DFT results

crystal & symmetry & system & functional & remark & result & measured \\
\hline
Zn₂Ni₃CoSc₆ & I4mm, No. 107 & biaxially strained by +1.6% in the (001) plane & PBEsol & - & density of electronic states g(E) within roughly 0.4 eV on either side of the Fermi level 0.701 states/eV per atom; ΔE vs. the undeformed cell 4.831 meV per atom; ⟨σ_∥⟩ (tension positive) 2.966 GPa & - \\
γ-TaNO & - & - & r²SCAN & - & ρ 8.639 g/cm³; average nearest-neighbor distance 1.947 Å; cell length a 13.09 Å; b-axis lattice constant 3.864 Å; unit cell dimension c 6.732 Å; β (conventional cell) 107.7 deg & a = 12.931, b = 3.874, c = 6.698 Å (powder X-ray diffraction, on the paper's own axes) \\
Sb₃Se₂ & R-3m, No. 166 & at the lattice parameters of Sb₃Te₂ & MGGAC & - & density of electronic states g(E) within roughly 0.2 eV on either side of the Fermi level 0.771 states/eV per atom & - \\
Pd₂WNb & Pmmm, No. 47 & - & HSE06 & doubtful & avg. Fermi velocity v_F 5.968 10⁵ m/s & - \\
Rh5Mg & Cmmm & - & PET-OMAD-S (machine-learned potential) & - & volume 14 A^3/atom & - \\
TiZr₂Cu₃N₆ & C2/m, No. 12 & - & r²SCAN & - & ρ 6.337 g/cm³; average nearest-neighbor distance 1.977 Å; cell length a 5.446 Å; b-axis lattice constant 9.847 Å; unit cell dimension c 5.017 Å; β (conventional cell) 100.3 deg & - \\
BiSrCsBr₆ & P312, No. 149 & biaxially strained by +0.8% in the (11-20) plane & r²SCAN & - & frequency of the lowest Γ-point optical mode (negative values denote imaginary frequencies) 15.10 cm-1; orientationally averaged electronic relative permittivity ε_r,∞ 2.874; mean long-wavelength refractive index 1.695 & - \\
InY₅ & P4/mmm, No. 123 & - & SevenNet-0 (machine-learned potential) & - & formation energy from the elements -0.2 eV per atom & - \\
TiIn₂ZnO₆ & R3, No. 146 & -1.5% uniaxial strain parallel to [0001] & SCAN+rVV10 & - & ΔE vs. the undeformed cell 1.502 meV per atom; applied uniaxial stress (σ > 0 for tension) -2.666 GPa & - \\
NbMoPtAl5 & Pmm2 & - & TPSS & - & density of electronic states g(E) within roughly 0.2 eV on either side of the Fermi level 0.428 states/eV per atom & - \\
NiIrZrLi & F-43m, No. 216 & - & rSCAN & - & volume 15 A^3/atom & - \\
ZnPtHfMg & F-43m, No. 216 & at 15 GPa & r²SCAN & - & frequency of the lowest Γ-point optical mode (negative values denote imaginary frequencies) 122.8 cm-1 & - \\
HfNiCuIn & F-43m & - & r²SCAN & - & volume 16 A^3/atom & - \\
Al₃B₃As₄Sb₂ & P3m1, No. 156 & - & SG4 & - & volume 20 A^3/atom & - \\
Mg₄Cs₂Se₃S & Amm2, No. 38 & - & PBEsol & - & ρ 3.560 g/cm³; average nearest-neighbor distance 2.812 Å; cell length a 6.311 Å; b-axis lattice constant 6.324 Å; unit cell dimension c 14.77 Å; mean bond length between the Mg site and its 4 nearest neighbours 2.656 Å & - \\
corundum-type V₂O₃ & R-3c, No. 167 & biaxially strained by -3.6% in the (10-10) plane & LDA & - & net magnetization 0.5 μB/atom & - \\